Ga4As3N (P-43m, no. 215) was studied in r2SCAN+rVV10, where its volume equals 19.2 Å³ per atom.
Within r²SCAN, PrPdSnH2 (P6_3/mmc, no. 194) is found to have a volume of 15.6 Å³ per atom.
MnCu3Si8P12 (P1, no. 1) was studied in r²SCAN, where its volume equals 18.1 Å³ per atom.
Within r²SCAN, HfZr3O8 (P-1) is found to have a volume of 11.7 Å³ per atom.
Within r2SCAN+rVV10, PbHg2I6 (C2/m) is found to have a volume of 41.7 Å³ per atom.
YGa28Al3O48 (P1) was studied in r2SCANh, where its volume equals 10.4 Å³ per atom.
Within r2SCAN+rVV10, rock-salt YSb (Fm-3m) is found to have a volume of 29.6 Å³ per atom. Experimentally, it has a volume of 29.28 Å³/atom (diffraction).
Ag4SnSe5 (P2_1/c, no. 14) was studied in r2SCAN+rVV10, where its volume equals 22.1 Å³ per atom.
Ca3La2Ag3InF18 (P3) was studied in PBE0, where its volume equals 13.5 Å³ per atom.
Sr3Ga2As4 (C2/c, no. 15) was studied in r2SCAN+rVV10, where its volume equals 26.7 Å³ per atom.
Within HSE06, pyrochlore Gd2Zr2O7 is found to have a volume of 13.4 Å³ per atom.
CuNbTe2 (P2_1/m, no. 11) was studied in r²SCAN, where its volume equals 22.7 Å³ per atom.